Simulation summary

Calculations on monoclinic HfO₄Si [P2] with PBE (remark: doubtful: it includes the strain energy of another functional's geometry) yield a heat of formation of -2.9 eV per atom. In experiments on HfO4Si (I41/amd), the formation enthalpy is -2050 kJ/mol, or -3.542 eV/atom (powder, 298 K, drop solution calorimetry).

Calculations on a 2D form of PtS₂ with PBE yield a theoretical minimum direct energy gap of 1.889 eV.

With PBEsol, we obtain for monoclinic IrNi₂PtSi₄ [Pm] (+0.5% uniaxial strain along [001]) a volume of 13 Å^3/atom.

With PBEsol, we obtain for cubic CsPbBr3 [Pm-3m] (-2.4% uniaxial strain along [111], other dimensions held) a theoretical VBM–CBM gap of 1.2 eV.